Calculated properties

DFT-PBEsol predicts that BaZnOS in Cmcm has a cell volume per atom of 18.9 Å^3/atom. Experiment gives it a volume of 19.47 Å³/atom (240 K, diffraction).
DFT (r2SCAN) gives Al4P3As in R3m (at 6 GPa) a softest optical mode frequency at q = 0 (negative if unstable) of 70.23 1/cm, a κl,avg (300 K) of 57.20 W/(m K), a κ_lat ⊥ c at 300 K of 67.49 W/(m K) and an average κL at 300 K (isotopically pure) of 57.20 W/(m K).